DFT results

Calculations on Hf2SnS2Se4 in #156 (at p = 3 GPa) with PET-OMat-S+D3(BJ) (machine-learned potential) yield a volume of 22.2 A^3/atom.
Calculations on Ag2Li2MoO4 in C2/m (on the lattice of Na2Li2MoO4) with DFT-PBEsol yield an electronic density of states near the Fermi level (within about 0.2 eV) of 0.227 states/eV per atom and a spin polarisation in the vicinity of the Fermi level of 65.19 %.
Calculations on TaRu5CoAl5 in #119 with DFT-PBEsol yield a calculated E_g of 0.00 eV.
Calculations on InSn2Sb3 in #8 with optPBE-vdW (remark: doubtful: it includes the strain energy of another functional's geometry) yield a heat of formation of 0.10 eV atom⁻¹.
With DFT (LDA), we obtain for UCoAs2 in P4/nmm (remark: doubtful: it includes the strain energy of another functional's geometry) a heat of formation of -0.54 eV atom⁻¹.
Calculations on RuO2 in P42/mnm with HSEsol yield a calculated E_g of 0.00 eV. Experimentally, RuO2 (P42/mnm) has a band gap of 0 eV (a metal, no gap).
Calculations on VFe3 in Pm-3n with DFT-HSE06 (remark: doubtful) yield a calculated E_g of 0.00 eV.
Calculations on AgZnGaS3 in #8 (biaxially strained by +1% in the (001) plane) with HLE17 yield a calculated direct gap E_g,dir of 1.639 eV.